Computed values

1. tantalum pentoxide (Ta$_2$O$_5$) [Cmmm]: PET-MAD-S 1.6 (machine-learned potential) volume 13.8 Å³/atom; vs experiment: Ta2O5 (Pmmm): volume 12.73 Å³/atom (diffraction)
2. ordered Ge$_{0.5}$Si$_{0.5}$O$_2$ [Cmmm], uniaxial strain ∥ [100]: +1.6%: GLLB-SC theoretical smallest direct gap 5.294 eV
3. titanium vanadium oxide (TiVO$_4$) [Cmmm]: CHGNet 0.3.0 (machine-learned potential) volume 10.5 Å³/atom
4. thallium sodium fluoride (TlNaF$_2$) [R-3m]: PBE0@PBE theoretical band gap 3.99 eV